DFT results

MoSe in Pmm2, no. 25 by r²SCAN+rVV10 -> volume 19.7 Å³ per atom
Sr2TiGeO6 in I41/amd, no. 141 by DFT (r2SCAN) -> volume 11.5 Å³ per atom
Zr6FeAl2 in P-62m, no. 189 by DFT (r2SCAN) -> volume 20.3 Å³ per atom [measured: volume 20.29 Å³/atom (diffraction)]
AuGeNbO5 in P21/c by DFT (r2SCAN) -> volume 11.4 Å³ per atom